Simulation summary

PBEsol predicts that a (010)-oriented surface of Ga2AlP2As (space group Cm, No. 8) (7.8 Å slab) has a calculated direct band gap of 1.291 eV.
PBE predicts that hexagonal MoSi2 (remark: doubtful: the gap is so narrow that the bands may be crossed or inverted) has a calculated direct band gap of 0.543 eV.
LDA gives a (110)-oriented surface of chalcopyrite AgGaS2 (7.9 Å slab) a calculated direct band gap of 1.701 eV. In experiments on bulk AgGaS2 (I-42d), the band gap is 2.7 eV (77 K, photoluminescence excitation).
LDA gives a (11-20)-oriented surface of CuPt-type InAlP2 (8.0 Å slab) a calculated direct band gap of 1.672 eV. When In0.5Al0.5P (zincblende random alloy, F-43m) is measured, the smallest direct gap is 2.6 eV (film, low-temperature optical absorption).